Calculated properties

| crystal | space group | case | method | remark | result | lab value |
|---|---|---|---|---|---|---|
| Ge3 Se1 Sn1 Te3 | Pm | - | HSE06 | - | theoretical largest eigenvalue gap in the neighborhood of the Fermi level 0.604 eV; theoretical HOMO-LUMO energy gap ΔE_HL 0.604 eV | - |
| wurtzite-derived Mg₂PN₃ | - | Au atom occupying a P lattice site (Au(P)), 16.7% Au | r2SCANh | - | theoretical largest eigenvalue gap in the neighborhood of the Fermi level 2.753 eV; theoretical HOMO-LUMO energy gap ΔE_HL 0.933 eV; total spin moment m_s of the cell 1.995 μ_B; largest single-site spin moment (m_max) 0.463 μ_B | undoped Mg2PN3 (Cmc21): band gap 5.0 eV (powder, diffuse reflectance) |
| Ca1 Ge3 S4 | Pm | neutral vacancy on the Ca sublattice (V(Ca)), 32-atom cell | TASK | - | theoretical largest eigenvalue gap in the neighborhood of the Fermi level 1.139 eV; theoretical HOMO-LUMO energy gap ΔE_HL 0.000 eV | - |
| Ag2 Mo3 O16 Te3 | C2 | neutral vacancy on the O sublattice (V(O)) (site 6 of 8), 24-atom cell | HSE06 | doubtful | theoretical largest eigenvalue gap in the neighborhood of the Fermi level 2.115 eV | undoped Ag2 Mo3 O16 Te3 (C2): band gap 2.85 eV |
| Cd4 Hg2 S3 Se3 | Pmm2 | neutral vacancy on the Cd sublattice (V(Cd)) (site 4 of 4), 24-atom cell | r2SCAN | - | theoretical largest eigenvalue gap in the neighborhood of the Fermi level 0.952 eV; theoretical HOMO-LUMO energy gap ΔE_HL 0.000 eV | - |
| Br3 In1 Tl1 | R3 | Al atom occupying a Tl lattice site (Al(Tl)) (site 1 of 2), 1 in 6 | DD-r2SCANH | - | theoretical largest eigenvalue gap in the neighborhood of the Fermi level 2.882 eV; theoretical HOMO-LUMO energy gap ΔE_HL 2.882 eV | - |
| Br1 Cu1 I3 In1 | P1 | Al atom occupying an In lattice site (Al(In)), 1 in 5 | vdW-DF3-opt1 | - | theoretical largest eigenvalue gap in the neighborhood of the Fermi level 1.360 eV; theoretical HOMO-LUMO energy gap ΔE_HL 1.360 eV | - |
| teepleite (Na₂H₄BO₄Cl) | - | I atom occupying a Cl lattice site (I(Cl)), 1 in 4 | r2SCAN+D3(BJ) | - | theoretical largest eigenvalue gap in the neighborhood of the Fermi level 5.555 eV; theoretical HOMO-LUMO energy gap ΔE_HL 5.555 eV | - |
| As4S3Te3 | - | sheet | HSE06@PBE | - | theoretical largest eigenvalue gap in the neighborhood of the Fermi level 1.252 eV; theoretical HOMO-LUMO energy gap ΔE_HL 1.252 eV | - |
| ordered In₀.₆Ga₀.₄N | R3m | neutral N self-interstitial (Nᵢ), 30-atom cell | HSE06 | doubtful: the moment doesn't fit the electron count, so bands are partly filled on this k-mesh | theoretical largest eigenvalue gap in the neighborhood of the Fermi level 0.645 eV; theoretical HOMO-LUMO energy gap ΔE_HL 0.000 eV; total spin moment m_s of the cell 1.5 μ_B; largest single-site spin moment (m_max) 0.509 μ_B | - |
| RbTl3I4 | Cmmm | - | r2SCAN | - | theoretical largest eigenvalue gap in the neighborhood of the Fermi level 2.777 eV; theoretical HOMO-LUMO energy gap ΔE_HL 2.777 eV | - |
| MgHgSn2P4 | I-4 | - | r2SCAN+rVV10 | - | theoretical largest eigenvalue gap in the neighborhood of the Fermi level 0.981 eV; theoretical HOMO-LUMO energy gap ΔE_HL 0.981 eV | - |
| Au1 La1 S2 | Pbcm | neutral S self-interstitial (Sᵢ), 32-atom cell | PBEsol | - | theoretical largest eigenvalue gap in the neighborhood of the Fermi level 1.105 eV; theoretical HOMO-LUMO energy gap ΔE_HL 1.105 eV | - |
| Cs2TeCl4I2 | I4/mmm | neutral Te vacancy, 36-atom cell | HSE06 | - | theoretical largest eigenvalue gap in the neighborhood of the Fermi level 1.554 eV; theoretical HOMO-LUMO energy gap ΔE_HL 1.554 eV; total spin moment m_s of the cell 4 μ_B; largest single-site spin moment (m_max) 0.783 μ_B | - |
| Br9 Cs1 Hf2 | P2/c | - | DD-PBE0 | - | theoretical largest eigenvalue gap in the neighborhood of the Fermi level 5.663 eV; theoretical HOMO-LUMO energy gap ΔE_HL 5.663 eV | - |
| Mg1 S3 Zn2 | I4̄m2 | As atom occupying a S lattice site (As(S)) (next to 4 Zn), 16.7% As | HSE06 | - | theoretical largest eigenvalue gap in the neighborhood of the Fermi level 2.718 eV; theoretical HOMO-LUMO energy gap ΔE_HL 0.000 eV | - |
| Al1 Ga1 Se3 | - | Sn atom occupying a Ga lattice site (Sn(Ga)) in a sheet, 1 in 6 | HSE06 | - | theoretical largest eigenvalue gap in the neighborhood of the Fermi level 1.327 eV; theoretical HOMO-LUMO energy gap ΔE_HL 0.907 eV; total spin moment m_s of the cell 1 μ_B; largest single-site spin moment (m_max) 0.192 μ_B | - |
| In3 N7 Sc4 | R3 | C atom occupying a N lattice site (C(N)) (site 2 of 3), 1 in 14 | HSE06 | - | theoretical largest eigenvalue gap in the neighborhood of the Fermi level 2.284 eV; theoretical HOMO-LUMO energy gap ΔE_HL 0.000 eV | - |
| Ag1 In5 Te8 | P4̄2m | Se atom occupying a Te lattice site (Se(Te)) (next to 1 Ag and 2 In), 1 in 16 | SCAN+rVV10 | - | theoretical largest eigenvalue gap in the neighborhood of the Fermi level 0.471 eV; theoretical HOMO-LUMO energy gap ΔE_HL 0.471 eV | undoped Ag1 In5 Te8 (P-42m): band gap 1.11 eV (optical) |
| Mg1 S3 Te3 Zn5 | P3m1 | neutral vacancy on the Te sublattice (V(Te)) (site 3 of 3), 36-atom cell | MS1 | - | theoretical largest eigenvalue gap in the neighborhood of the Fermi level 0.498 eV; theoretical HOMO-LUMO energy gap ΔE_HL 0.498 eV | - |
| LiInP2O7 | P21 | neutral O vacancy (site 2 of 7), 44-atom cell | PBEsol | - | theoretical largest eigenvalue gap in the neighborhood of the Fermi level 3.736 eV; theoretical HOMO-LUMO energy gap ΔE_HL 3.736 eV | - |
| Co1 I12 Y7 | R3̄ | neutral vacancy on the I sublattice (V(I)) (site 1 of 2), 40-atom cell | r2SCANh | doubtful | theoretical largest eigenvalue gap in the neighborhood of the Fermi level 0.659 eV; theoretical HOMO-LUMO energy gap ΔE_HL 0.659 eV | - |
| wurtzite GaN | P63mc | Cu substituting for Ga, 1 in 18 | HSE06 | doubtful: the run may have ended in a false, metastable or unconverged electronic or spin state | theoretical largest eigenvalue gap in the neighborhood of the Fermi level 1.318 eV; theoretical HOMO-LUMO energy gap ΔE_HL 0.000 eV | undoped GaN (wurtzite, P63mc): band gap 3.4 eV (optical) |
| Cl6 Cr1 Na1 Rb2 | Fm3̄m | Zn atom occupying a Cr lattice site (Zn(Cr)), 1 in 4 | BEEF-vdW | - | theoretical largest eigenvalue gap in the neighborhood of the Fermi level 1.767 eV; theoretical HOMO-LUMO energy gap ΔE_HL 0.000 eV | - |
| Cu3Nb2O8 | P-1 | Ti substituting for Nb, 1 in 4 | HSE06 | not the ground state; doubtful | theoretical largest eigenvalue gap in the neighborhood of the Fermi level 1.516 eV | Cu3Nb2O8 (P-1): band gap 2.5 eV (film, 145 nm, 295 K, UV-vis absorption edge) |
| ordered Cs₁.₅Li₁.₅As | R3̄m | - | LDA | - | theoretical largest eigenvalue gap in the neighborhood of the Fermi level 0.985 eV; theoretical HOMO-LUMO energy gap ΔE_HL 0.985 eV | - |
| MgHg2Zn5S8 | P3m1 | Ga substituting for Zn (site 4 of 5), 1 in 15 | PBEsol | - | theoretical largest eigenvalue gap in the neighborhood of the Fermi level 0.435 eV; theoretical HOMO-LUMO energy gap ΔE_HL 0.000 eV | - |
| Al1 Ga2 In2 N5 | Cm | - | r2SCAN | - | theoretical largest eigenvalue gap in the neighborhood of the Fermi level 1.172 eV; theoretical HOMO-LUMO energy gap ΔE_HL 1.172 eV | - |
| chalcopyrite silver aluminum telluride | - | Fe atom occupying an Ag lattice site (Fe(Ag)), 1 in 8 | HSE06 | - | theoretical largest eigenvalue gap in the neighborhood of the Fermi level 1.374 eV; theoretical HOMO-LUMO energy gap ΔE_HL 1.374 eV; total spin moment m_s of the cell 3 μ_B; largest single-site spin moment (m_max) 2.902 μ_B | undoped AgAlTe2 (I-42d): band gap 2.3 eV |
| cadmium selenide | Pmmn | S atom occupying a Se lattice site (S(Se)) (site 1 of 2), 1 in 12 | r2SCAN+rVV10 | - | theoretical largest eigenvalue gap in the neighborhood of the Fermi level 1.142 eV; theoretical HOMO-LUMO energy gap ΔE_HL 1.142 eV | undoped CdSe (hexagonal, P63mc): band gap 1.75 eV |
| Li3NbO4 | I-43m | - | PBE0 | - | theoretical largest eigenvalue gap in the neighborhood of the Fermi level 6.395 eV; theoretical HOMO-LUMO energy gap ΔE_HL 6.395 eV | - |
| B3P2As | P3m1 | neutral P vacancy (site 1 of 2), 24-atom cell | HSE06 | doubtful: the cell, or its vacuum, may be too small for this result | theoretical largest eigenvalue gap in the neighborhood of the Fermi level 1.680 eV; theoretical HOMO-LUMO energy gap ΔE_HL 1.680 eV; total spin moment m_s of the cell 1 μ_B; largest single-site spin moment (m_max) 0.339 μ_B | - |